We ran r²SCAN on rhombohedral RbPdF6 (No. 166) and found that its volume is 15.6 A^3/atom.
We ran rigid-ion Morse (force field) on NiO (R-3m) (-0.75% uniaxial strain along [1-100]) and found that its volume is 9.2 A^3/atom. Experiment gives unstrained NiO (Fm-3m) a volume of 9.12 Å³/atom (diffraction).
When tetragonal Rb2SiH5F (No. 107) is calculated with BEEF-vdW, the volume is 16.6 A^3/atom.
We ran r²SCAN on orthorhombic Ga4BPAs4 (No. 44) (+1% (100) biaxial strain) and found that its volume is 20.6 A^3/atom.
When D022 NbPd3 (I4/mmm) (+1.2% biaxial strain in the (001) plane) is calculated with GGA-PBEsol, the volume is 15.1 A^3/atom. As measured, unstrained NbPd3 (I4/mmm) has a volume of 14.90 Å³/atom (diffraction).
When Al2Ti2O7 (Fd-3m) is calculated with GGA-PBEsol, the volume is 9.7 A^3/atom.
We ran GGA-PBEsol on epsilon-Ti2N (-2.4% (100) biaxial strain) and found that its volume is 11.7 A^3/atom. In the lab, unstrained Ti2N (P42/mnm) shows a volume of 12.37 Å³/atom (diffraction).
We ran r²SCAN on monoclinic Mg8Pt4Pd2LiZn (No. 10) and found that its volume is 15.9 A^3/atom.
When MgSc3O (Cmmm) is calculated with r²SCAN, the volume is 18.3 A^3/atom.
When triclinic C5H4N2O3Se2 (No. 2) (1.5 GPa) is calculated with r²SCAN+rVV10, the volume is 10.7 A^3/atom.
When tetragonal TaVP2O10 (No. 99) (2 GPa) is calculated with r²SCAN, the volume is 11.4 A^3/atom.
When trigonal SrCu2GeS4 (No. 154) (ε_[11-20] = +1.5%, uniaxial) is calculated with HSE06, the volume is 21.1 A^3/atom. As measured, unstrained SrCu2GeS4 (P32) has a volume of 20.81 Å³/atom (diffraction).